Computed values

* BaSrO₂ (112̄0) (space group R3̄m), 7.6-Å-thick slab: DFT (PBE) average nearest-neighbor distance 2.404 angstrom, separation of the film's two opposite outermost atomic planes 5.880 angstrom, shortest interatomic distance 2.364 angstrom
* SnSSe (space group Imma): DFT (r2SCAN) a-axis length 7.471 angstrom, b lattice parameter 7.691 angstrom, lattice constant c 10.62 angstrom, crystallographic density Dx 5.000 g/cm^3, average nearest-neighbor distance 2.630 angstrom, shortest interatomic distance 2.592 angstrom
* In2Ga3Sb5 (space group P1), neutral Ga vacancy (site 2 of 3), 30-atom cell: HSE03 (remark: doubtful) total spin moment ms of the cell 0.003 Bohr magnetons, highest spin moment of any atom 0.000 Bohr magnetons
* GeSc₂SeTe₃ (100) (space group Imm2), 8.7-Å-thick slab: SevenNet-l3i5 (machine-learned potential) E_surf 0.19 J m-2
* CV₂ (112̄0) (space group P3̄m1), 4.3-Å-thick slab: DFT (PBEsol) electronic density of states near the Fermi level (within about 0.2 eV) 0.917 states/eV per atom
* SnO2, (100) film, about 7 Å thick, with S for the outermost O: PBE0@PBE calculated direct band gap 1.786 eV
* WMo₂Ge₄Si₂ (001) (space group C2/m), 18.7-Å-thick slab: DFT (PBE) electronic density of states near the Fermi level (within about 0.2 eV) 0.359 states/eV per atom
* MnB2 (space group P6/mmm): DFT (PBEsol) electronic density of states near the Fermi level (within about 0.4 eV) 0.268 states/eV per atom, highest spin moment of any atom 2.150 Bohr magnetons; vs experimental value: ordered moment 2.6 μB (for Mn, by neutron diffraction)
* TaMoCo₆ (space group P4/mmm), Sc_Ta, on 1 of 4 sublattice sites: DFT (PBEsol) electronic density of states near the Fermi level (within about 0.4 eV) 1.001 states/eV per atom
* Na₂MnCl₄ (010) (space group Pbam), 12.0-Å-thick slab: DFT (PBE) calculated band gap 2.17 eV
* SiGe (space group Imm2), (010) surface, 5.9 Å film, hydrogen-capped: DFT (PBE) E_vac − E_CBM 3.25 eV
* Heusler Ni2MnSn (space group Fm-3m): RPBE electronic density of states near the Fermi level (within about 0.4 eV) 0.642 states/eV per atom, spin polarization near EF -26.66 %, highest spin moment of any atom 3.504 Bohr magnetons
* ThCr2Si2-type BaPd₂As₂ (100), 9.0-Å-thick slab: DFT (r2SCAN) vacuum work function 3.74 eV
* InGaSe₂ (space group R3m), 2D sheet, 2 monolayers: PBE+D3(BJ) average nearest-neighbor distance 2.574 angstrom, height difference Δz between the highest and lowest atoms 13.26 angstrom, mean layer spacing 8.137 angstrom
* Pb2SeTe (space group R-3m): hybrid DFT (HSE06) calculated direct band gap 0.879 eV; vs experimental value: PbSe0.5Te0.5 (alloy, Fm-3m): band gap 0.3 eV (300 K, optical gap)
* HfZr2TiO8 (space group P-42m), La substituting for Zr, 1 in 4: hybrid DFT (HSE06) calculated largest Eg near the Fermi energy 4.206 eV, calculated highest occupied to lowest unoccupied eigenvalue gap 0.190 eV, total spin moment ms of the cell 1 Bohr magnetons, highest spin moment of any atom 0.288 Bohr magnetons
* Zn₂PBr (space group P2): SevenNet-l3i5 (machine-learned potential) E_form -0.41 eV atom⁻¹
* W₂GeSi₃ (space group Amm2), Bi_Ge, with 25% bismuth: r²SCAN+rVV10 electronic density of states near the Fermi level (within about 0.4 eV) 0.163 states/eV per atom
* nitratine (NaNO₃), Li_Na, on 1 of 8 sublattice sites: DFT (PBEsol) substitution energy E_sub -0.06 eV
* sphalerite ZnTe: HSE06@PBE calculated largest Eg near the Fermi energy 1.988 eV, calculated highest occupied to lowest unoccupied eigenvalue gap 1.988 eV; vs experimental value: band gap 2.26 eV (298 K)
* Pb₄Si₄C₅Ge₃ (space group Pm): MACE-MPA-0 (machine-learned potential) mean atomic volume 18.4 Å3/atom
* Ir₂Co₃ (001) (space group Immm), 12.9-Å-thick slab: BLYP vacuum work function 4.01 eV
* half-Heusler TaCoSb: DFT (PBEsol) (remark: doubtful) electronic density of states near the Fermi level (within about 0.4 eV) 1.030 states/eV per atom
* FeCo2Ni2, (100) film, about 11 Å thick (on the ordered crystal's own axes), with Mn for the outermost Co: DFT (PBEsol) average nearest-neighbor distance 2.429 angstrom, height difference Δz between the highest and lowest atoms 9.997 angstrom, dNN between a substituted site and the rest of the film 2.440 angstrom